Computed values

GaNbO<sub>4</sub> (Cmcm) was studied in r²SCAN+D3(BJ) (remark: without LO-TO splitting), where its highest optical phonon frequency at Γ equals 918 cm-1. Within SOGGA, ordered SnS0.25Se0.25Te0.5 (R3m, No. 160) ((11-20)-plane biaxial strain: +3.6%) is found to have an average in-plane stress (σ<sub>xx</sub> + σ<sub>yy</sub>)/2 (tensile > 0) of 2.604 GPa. Within DFT-PBEsol, LuRu (Pm-3m) is found to have a DOS near E<sub>F</sub> (about ±0.2 eV) of 1.073 states/eV per atom, an average Fermi velocity of 4.783 10⁵ m/s, a Drude ħω_p (rms average over x, y and z) of 7.266 eV and a direction-averaged ρλ of 6.537 10⁻¹⁶ Ω m². SmIr<sub>2</sub>Sn<sub>2</sub> (I4/mmm) was studied in PBEsol+SOC, where its DOS near E<sub>F</sub> (about ±0.2 eV) equals 2.076 states/eV per atom, its highest spin magnetic moment among all atomic sites equals 5.422 Bohr magnetons and its maximum absolute m<sub>orb</sub> over all atomic sites equals 1.811 Bohr magnetons. CoPt<sub>3</sub> (C2/m) (+2.4% biaxial strain parallel to (001)) was studied in DFT-PBEsol, where its net magnetization equals 0.72 μB/atom. Experiment gives unstrained Co0.25Pt0.75 (Pm-3m) a saturation moment per atom of 0.7 μB. Within DFT (LDA), Ba<sub>3</sub>ZnN<sub>2</sub>O (P4/mmm) (remark: without LO-TO splitting) is found to have a highest optical phonon frequency at Γ of 662 cm-1. Cs<sub>2</sub>RbKCl<sub>4</sub> (P2/m) was studied in optPBE-vdW, where its average volume per atom equals 38.3 Å3/atom. Within SG4, Ni<sub>4</sub>Al (I4/m) is found to have an average volume per atom of 10.8 Å3/atom. YAlO<sub>3</sub> (P3m1) (-3% biaxial strain parallel to (0001)) was studied in GAM, where its average volume per atom equals 12.8 Å3/atom. Experiment gives unstrained YAlO3 (P63/mmc) a volume of 12.34 Å³/atom (diffraction). IrCo<sub>4</sub> (I4/m) was studied in DFT-PBEsol, where its C<sub>13</sub> equals 158.6 GPa, its C<sub>33</sub> equals 295.4 GPa, its C<sub>44</sub> equals 186.9 GPa, its highest spin magnetic moment among all atomic sites equals 1.270 Bohr magnetons, its ν (Hill average) equals 0.245 and its speed of sound (longitudinal, polycrystalline) equals 5.449 km s⁻¹. Within DFT-PBEsol, YRh<sub>4</sub>P<sub>3</sub> (P4/mmm) (in the unit cell of CaRh<sub>4</sub>P<sub>3</sub>) is found to have a DOS near E<sub>F</sub> (about ±0.2 eV) of 0.447 states/eV per atom. BaCuGaGe<sub>2</sub> (I-4m2) was studied in DFT (r2SCAN), where its average volume per atom equals 21.1 Å3/atom. Within DFT-PBEsol, As1 Li2 Rb1 (R3m, no. 160) is found to have a bulk modulus B<sub>0</sub> of 20 GPa. SnGe5C2 (R3m) (+0.75% biaxial strain in the (0001) plane) was studied in TM, where its DOS near E<sub>F</sub> (about ±0.2 eV) equals 0.088 states/eV per atom. Al<sub>2</sub>BiSbO<sub>8</sub> (Immm) was studied in SOGGA11, where its speed of sound (longitudinal, polycrystalline) equals 6.925 km s⁻¹, its polycrystalline shear wave velocity equals 4.064 km s⁻¹ and its Θ<sub>D</sub> (elastic) equals 604.2 K. Within r²SCAN+D3(BJ), MgCu<sub>5</sub> (P-62m) is found to have a DOS near E<sub>F</sub> (about ±0.2 eV) of 0.283 states/eV per atom.